DFT results

In the lab, ThCl4 (I41/amd) shows a density of 4.59 g/cm³ (288 to 298 K) and a cohesive energy of 4.75 eV per atom (heats of formation).
Task: estimate the r²SCAN+rVV10 result for thorium(IV) chloride (ThCl₄) [I4₁/amd, No. 141].
Answer: density 4.60 g/cm³, energy above competing phases 14 meV/atom and cohesive energy 4.91 eV/atom

In the lab, TiSi2 (Fddd) shows a formation enthalpy of -171 kJ/mol (solute-solvent drop calorimetry).
Q: What does r2SCAN give for C49 TiSi2 [Cmcm]?
A: The energy of formation is -0.54 eV/atom.

Task: estimate the r2SCAN result for SrAl₂Ge₂ [P3̄m1, No. 164].
Answer: energy of formation -0.49 eV/atom

Task: estimate the r2SCAN result for ScNbGe [I4/mmm].
Answer: volume 18.9 Å³/atom

Task: estimate the r²SCAN+rVV10 result for AcSn₂Br₇ [P2₁/m, No. 11].
Answer: volume 31.1 Å³/atom

Q: What does r2SCAN give for Ba5PtTl2 [Fmmm]?
A: The density is 6.50 g/cm³, the energy above competing phases is 33 meV/atom, the cohesive energy is 3.02 eV/atom and the states at Fermi level is 0.96 per eV per atom.

Q: What does PBEsol give for RbCrCl₃ [P4/mbm, No. 127]?
A: The width W of the frontier d bands is 2.87 eV, the strongest hopping in the frontier d bands is 0.371 eV and the spread of the frontier d orbitals' levels is 1.04 eV.

Task: estimate the HSE06, of the electrons alone, at long wavelengths result for lithium metaborate (LiBO₂) [Pna2₁, No. 33].
Answer: refractive index 1.661 and birefringence 0.011

In the lab, Tm2S3 (R-3c) shows a volume of 24.11 Å³/atom (diffraction).
Task: estimate the HSE06 result for thulium sesquisulfide (Tm₂S₃) [Pnma, No. 62].
Answer: volume 20.6 Å³/atom

Task: estimate the HSEsol result for Mg2SiSe4 [I-42m].
Answer: volume 26.4 Å³/atom

Q: What does r2SCAN give for La₃Pt₂Sn₃ [Cmcm, No. 63]?
A: The largest atomic moment is 0.13 μB, the magnetisation is 0.04 T and the size of the spin polarisation at Fermi level is 3 %.

Task: estimate the r2SCAN result for SnAs₂ [P3̄m1, No. 164].
Answer: bulk modulus 75 GPa